First-principles data

underdense amorphous InGaZnO₄ of density 5.24 g/cm³, Ga atom (with a share of the trapped electrons; neighbours O at 1.85, 1.96 and 2.06 Å; nearest metal Zn at 2.41 Å; 1.71 Å from the defect) at an O vacancy (charge 0; the missing O was bonded to 2 Ga and 1 Zn; nearest metals Ga at 1.7 Å, Ga at 1.8 Å, Zn at 1.9 Å, Zn at 2.9 Å and Zn at 3.6 Å) | LAK on r2SCAN geometries (remark: such values missed their lab check; a learned potential made the glass) | gallium-71 quadrupolar coupling C_Q -34.2 MHz | asymmetry ηQ of the quadrupole coupling tensor 0.56
Sc atom adsorbed on free-standing defective graphene with a tetravacancy, one C and its first-neighbour shell being absent | r2SCAN+rVV10 (remark: this method missed its lab check) | E_ads at the most favorable site, referenced to the isolated atom, positive for binding 5.70 eV | energy of the transition state for crossing the sheet, with the free atom as zero -4.55 eV | energy change on moving one Sc atom from the bulk to its most stable site -1.50 eV | ETS for penetration vs. bulk Sc -0.35 eV | energy relative to an adatom on the pristine sheet at its deepest site -4.14 eV | ΔETS for passing through the sheet (ref. adatom on pristine sheet) -2.99 eV
amorphous In-Ga-Zn oxide (In:Ga:Zn = 2:1:2), In atom (with a share of the trapped electrons; neighbours O at 2.12, 2.17, 2.20 and 2.25 Å; nearest metal In at 2.87 Å; 2.12 Å from the defect) at an O vacancy holding one H (charge -1; as H on metal; the missing O was bonded to 3 In; nearest metals In at 2.1 Å, In at 2.1 Å, In at 2.2 Å, Ga at 3.3 Å and In at 3.3 Å) | r2SCAN (remark: such values missed their lab check, which had only other elements; a learned potential made the glass; metals trap two of the electrons, and in HSE06 such forms are almost never as stable as charge +1) | ¹¹⁵In C_Q -193 MHz | asymmetry ηQ of the quadrupole coupling tensor 0.56
Ca-substituted perovskite SrTiO₃ (4 Ca on Sr sites per 8 formula units), one quasi-random cell, (001) film clamped to the lattice of SrVO3, space group Pm, pseudocubic axes a ≤ b | PBEsol (remark: not checked against measurements; for one orientation of the dopants) | length of lattice vector a 3.811 Å | cell parameter along the b axis 3.811 Å | lattice constant c 3.908 Å | volume per formula unit 56.74 Å^3
tetragonal P42/nmc HfO₂ with Sn substituting 37.5% of the cations, stress-free, one quasi-random Hf20Sn12O64 cell | r2SCAN (remark: not checked against measurements; the tetragonal cell is distorted, and is tetragonal only on average) | minimum pseudocubic lattice parameter 5.044 Å | intermediate pseudo-cubic cell parameter 5.091 Å | longest pseudocubic lattice parameter 5.318 Å
gaseous SiH2ClCH3 | ωB97X-D3(BJ) | permanent electric dipole moment (μ) 1.95 D
gas-phase dissociation InH(NMe2)⁺ → InH + NMe2⁺ | ωB97M-V//ωB97X-D3(BJ) (remark: not checked against measurements; a ground state's spin is unsure; the ion is taken intact, though it has a lower isomer) | dissociation energy at 0 K 3.41 eV
rutile TiO₂ supercell (8 formula units) containing 1 oxygen vacancy and 2 Y substituting for Ti, lowest arrangement found, (110) film clamped to the lattice of MoO2, space group P1, the ideal rutile cell's axes a ≤ b | PBEsol on r2SCAN+rVV10 geometries (remark: not checked against measurements; the rutile cell is partly reconstructed; functionals give different space groups; for one orientation of the dopants) | average BEC of O along a -2.28 e | bb component of the Born effective charge tensor averaged over O sites -2.38 e | average c-axis Born charge of oxygen -2.75 e
SiH₂I₂ adsorbed on an α-cristobalite SiO₂(101) slab carrying 4.9 Si-CH₃ per nm², coverage 0.61 per nm², intact | RPBE-D3//r2SCAN+rVV10 (remark: not checked against measurements) | adsorption energy, defined as E(adsorbate/surface) − E(surface) − E(free adsorbate) -0.42 eV
β-Si₃N₄(0001) with 6.0 × 10¹⁴ cm⁻² OH and 6.0 × 10¹⁴ cm⁻² NH, reaction O-H* + Ru(EtCp)2 → O-Ru(EtCp)* + EtCpH (Ru(EtCp)2 = bis(ethylcyclopentadienyl)ruthenium) at a full inhibitor layer of (dimethylamino)trimethylsilane (bound by SiMe3(NMe2) + H* → SiC3H9* + C2H7N; 2.0 per nm²), 1.50 nm² cell | optB88-vdW//r2SCAN+rVV10 (remark: not checked against measurements; an unconfirmed saddle; the slab has a lower form) | ETS relative to the separated reactants 2.44 eV | ETS − EIS, with the adsorbed state as initial state (IS) 3.29 eV | increase in TS energy caused by the inhibitor, relative to the uninhibited surface, each at its best site 1.92 eV
atomic N adsorbed on Si(110), with one H on each top Si atom, coverage 0.80 per nm² | r2SCAN+rVV10 (remark: not checked against measurements; at best metastable, as a reacted form is lower in r2SCAN+rVV10; a bond of the surface opens) | adsorption energy, defined as E(adsorbate/surface) − E(surface) − E(free adsorbate) -4.01 eV | adsorption energy using one-half the total energy of free N₂ as the zero 0.78 eV
Zn impurity at the Sigma 11 (113) symmetric tilt boundary about [1-10] in fcc Rh, substituting on the most compressed Rh site, one solute atom per 0.84 nm² | r2SCAN (remark: this method missed its lab check) | solute binding energy relative to a substitutional site in bulk Rh, negative if bound -0.02 eV
wz-GaN:Zn,Ge with 8.33% Zn and 8.33% Ge as percentages of all cation sites, stress-free, one quasi-random Ga40Zn4Ge4N48 cell | PBEsol (remark: the same calculation in r2SCAN+rVV10 missed its lab check) | electronic dielectric constant in the basal plane 6.03 | electronic contribution-only relative permittivity ε∞,33, 3 ∥ c 6.26
TaC/o-Hf₀.₅Zr₀.₅O₂/TaC stack in short circuit ((001)-oriented Pca2_1 film, C-terminated (111) electrodes), 8 cation planes thick, ordered alloy, rock-salt TaC strained to fit the film, single domain, polarization counted from cubic fluorite | r2SCAN+rVV10 (remark: this method missed its lab check; an electrode reconstructed; an interface reacted; includes any change in the interface's bonding) | change in the interfacial barrier EC − EF on ferroelectric switching (P away from minus toward the electrode) -0.18 eV | change in electron Schottky barrier height on polarization reversal, scaled to a thick film (P away from minus toward the electrode) -0.16 eV | effective screening length λ -0.013 Å
CuO(dmap) adsorbed on Cu(111), dmap: 1-dimethylamino-2-propoxide | RPBE//rev-vdW-DF2 (remark: the same calculation in rev-vdW-DF2 missed its lab check) | formation energy w.r.t. Cu(s) + CH₄(g) + H₂O(g) + NH₃(g) + H₂(g) 7.56 eV
tetragonal CaCo₂Si₂ (I4/mmm) | PBEsol | length of lattice vector a 3.8451 Å | lattice constant c 9.810 Å [measured: a = 3.92, c = 9.92 Å]
fifth transition state in the aqueous cleavage of the Si-N bond of Si(NH2)3-N(SiH3)2 (a cluster model of silicon nitride) by HF with H3PO4, 3 further explicit waters, etchant at 1 mol/L, its parts already together, associative path; at this point: Si-N breaks | B3LYP-D4/C-PCM | Si(central)–N(leaving) bond length 2.841 Å | modulus of the imaginary frequency ωi 88 cm^-1
gas-phase reaction MoOF4 + SiH(OSiH3)3 → MoH(OSi(OSiH3)3)F4, second reactant: a molecular model of a hydride; surface modeled: silica | transition-state theory with Eckart tunneling on ωB97M-V//ωB97X-D3(BJ) (remark: not checked against measurements) | log10(k∞/k_coll) at 100 °C -23.0 | log10(k∞/k_coll) at 200 °C -19.4 | log10(k∞/k_coll) at 300 °C -17.0 | log10(k∞/k_coll) at 400 °C -15.4
gas-phase protolysis ZnCl2 + HN(CH3)2 → Zn(N(CH3)2)Cl + HCl | ωB97X-D3(BJ) | length of the reacting Zn–Cl bond in the first reactant 2.08 Å | Mayer bond order of the reacting Zn-Cl bond in the first reactant 1.10 | Zn partial charge in the first reactant (Hirshfeld scheme) 0.56 e | H–N bond length (reacting bond, second reactant) 1.01 Å | H–N Mayer bond order in the second reactant (reacting bond) 0.98
Ir(111) with one Ir atom 4.4 Å below the surface replaced by C, C relaxes off the site | RPBE on rescaled rev-vdW-DF2 geometries (remark: the same calculation in rev-vdW-DF2 missed its lab check on pure metals) | substitutional defect formation energy (μ_C from gaseous CH₄ minus 2 H₂, μ_Ir from bulk solid Ir) 4.61 eV
gas-phase ion-pair formation e⁻ + Si(nPr)(OMe)3 → Si(OMe)3⁻ + nPr⁺ (rearranged) + e⁻ | ωB97M-V//ωB97X-D3(BJ) (remark: not checked against measurements) | thermodynamic threshold energy at 0 K 9.63 eV
clean GaAs(110) surface, reaction CBr4(g) → CBr3* + Br* (dissociative adsorption; CBr3 goes to the As atom and Br to the Ga atom) at two bonded surface atoms (bare Ga and bare As), 1.35 nm² cell | r2SCAN+rVV10 | C-As bond length of the newly formed bond in the product 2.02 Å | Br-Ga bond length of the newly formed bond in the product 2.33 Å
the reaction MoO2I2(g) + 2 NH3(g) → Mo(s) + N2(g) + 2 H2O(g) + 2 HI(g) | r2SCAN+rVV10//rev-vdW-DF2 (remark: this method missed its lab check, putting depositions too far uphill) | ΔE_elec of reaction 2.40 eV | free energy change of the reaction at 200 °C, 1 bar of each gas 0.86 eV | free energy change of the reaction at 300 °C, 1 bar of each gas 0.60 eV | free energy change of the reaction at 400 °C, 1 bar of each gas 0.34 eV
cubic Sc₄Ir₇Ge₆ (Im-3m), r2SCAN structure | r2SCAN | ρ₀λ figure of merit in the constant-mean-free-path approximation 25.3 ×10⁻¹⁶ Ω m²
gas-phase reaction [Ga(OH)]2 → 2 Ga(OH) | ωB97M(2)//PBE0-D3(BJ) (remark: not checked against measurements) | Δ_dissH(298 K) 111.4 kJ/mol
reaction RuCl2(CO)3(g) + 3 [Al(CH3)2Cl]2(g) → RuAl2(s) + 4 Al(CH3)Cl2(g) + 3 CO(g) + 8 CH3(g) | optB88-vdW//rev-vdW-DF2 (remark: this method missed its lab check, putting depositions too far uphill) | ΔE_elec of reaction 16.77 eV | free energy change of the reaction at 200 °C, 1 bar of each gas 8.02 eV | free energy change of the reaction at 300 °C, 1 bar of each gas 6.43 eV | free energy change of the reaction at 400 °C, 1 bar of each gas 4.85 eV
SiCl4 adsorbed on Si-terminated MnP-type RhSi(011) (axes b < a < c) | optB88-vdW//rev-vdW-DF2 (remark: the same calculation in rev-vdW-DF2 missed its lab check on binding energies) | harmonic-oscillator adsorption free energy at 10 Pa, 200 °C 0.62 eV | harmonic-oscillator adsorption free energy at 10 Pa, 300 °C 0.85 eV | harmonic-oscillator adsorption free energy at 10 Pa, 400 °C 1.07 eV
S substituting for Ti at the (131) twin boundary in C54 TiSi2, one solute atom per 0.73 nm², with a the shortest axis and c the longest | PBEsol (remark: not checked against measurements) | solute-induced change in the work of separation per solute atom in the Rice-Wang model, lowest-energy site on either fracture surface (negative = embrittling) -3.10 eV
tetragonal Nb₄N₃ (I4/mmm), vacancy-assisted Cu migration, on Nb's site, paired with a vacancy of Nb | r2SCAN (remark: this method missed its lab check) | Q at fixed vacancy concentration 3.36 eV
reaction Co(CH3CH(CH2)NC(CH3)NCH(CH3)CH3)(iPr-amd)* → Co(iPr-amd)* + CH3CH(CH2)NC(CH3)NCH(CH3)CH3* on Co/Si-terminated CoSi(100), iPr-amd: N,N'-diisopropylacetamidinate | harmonic transition-state theory on RPBE//rev-vdW-DF2 (remark: the barrier may be far too high, as the path may not begin at the reactant's lowest pose; an earlier saddle may be higher; no saddle was found on the path) | log10(kf/s⁻¹) at 200 °C 5.9 | log10(kf/s⁻¹) at 300 °C 7.4 | log10(kf/s⁻¹) at 400 °C 8.5 | common logarithm of the rate constant of the back reaction in s⁻¹ per site, at 300 °C and unit coverages -5.0
P21/c monoclinic HfO₂ with 6.25% Gd and 6.25% Sc cation-site substitution and 3.12% compensating O-site vacancies, stress-free, one quasi-random Hf28Gd2Sc2O62 cell | r2SCAN+rVV10 (remark: not checked against measurements) | K_VRH 194 GPa | VRH shear modulus 93 GPa
amorphous In-Zn oxide (In:Zn = 1:3), Zn atom (bonded to 3 O; to 4 O without the defect; 1.50 Å from the defect) at an O vacancy (charge 0; the missing O was bonded to 2 In and 2 Zn; nearest metals Zn at 1.5 Å, In at 1.9 Å, In at 2.4 Å, Zn at 2.6 Å and Zn at 3.0 Å) | r2SCAN (remark: not checked against measurements; a learned potential made the glass; it may ionize in a larger cell; includes a lasting rearrangement of the glass; with the core hole its sign may differ) | Zn 1s binding energy shift without final-state effects, relative to the Zn average in the defect-free film 0.51 eV | Zn 1s BE shift (initial state only, same atom, defective minus pristine) 0.42 eV